Q: What does DFT-r2SCAN give for Sc₂Fe [I4/mmm, tetragonal]?
A: The V/N is 18.6 Å3/atom.

Q: What does DFT-r2SCAN give for Na₂PbHgF₈ [P2/m, monoclinic]?
A: The V/N is 15.5 Å3/atom.

Q: What does DFT-r2SCAN give for HfZrC [P3m1, trigonal]?
A: The V/N is 17.0 Å3/atom.

Task: estimate the r2SCAN+U result for La₂NiGaO₆ [C2/m, monoclinic].
Answer: V/N 11.7 Å3/atom

Q: What does DFT-r2SCAN give for Y₂NiAl₈ [P4/mmm, tetragonal]?
A: The V/N is 17.9 Å3/atom.

Task: estimate the DFT-r2SCAN result for Na2Rh3O6 [C2/m].
Answer: V/N 11.7 Å3/atom

Q: What does DFT-r2SCAN give for Ca2IrZn7 [P-4m2]?
A: The V/N is 18.0 Å3/atom.

Q: What does DFT-r2SCAN give for Sr₂RhIrO₈ [P1̄, triclinic]?
A: The V/N is 14.5 Å3/atom.

Q: What does r2SCAN+rVV10 give for K2ZrCl4F2 [C2/m]?
A: The V/N is 23.9 Å3/atom.

Task: estimate the DFT-r2SCAN result for CrB-type ThRu.
Answer: V/N 22.3 Å3/atom

Task: estimate the DFT-r2SCAN result for Mg₂In₆Sn [C2/m, monoclinic].
Answer: V/N 25.6 Å3/atom

Q: What does DFT-r2SCAN give for Ca₂In₃Sn [Pmm2, orthorhombic]?
A: The V/N is 26.9 Å3/atom.

Task: estimate the DFT-r2SCAN result for CuMg2WO6 [P1].
Answer: V/N 11.0 Å3/atom

Q: What does DFT-r2SCAN give for MgAg4Sb2 [R-3m]?
A: The V/N is 21.0 Å3/atom.

Q: What does DFT-r2SCAN give for TiCo₂Rh [P4/mmm, tetragonal]?
A: The V/N is 12.7 Å3/atom.

Q: What does r2SCAN+rVV10 give for C₁₀H₇Br₂NO₃S [P1̄, triclinic]?
A: The V/N is 12.2 Å3/atom.
Measurements on C10H7Br2NO3S (P-1) find a volume of 13.14 Å³/atom (293 K, diffraction).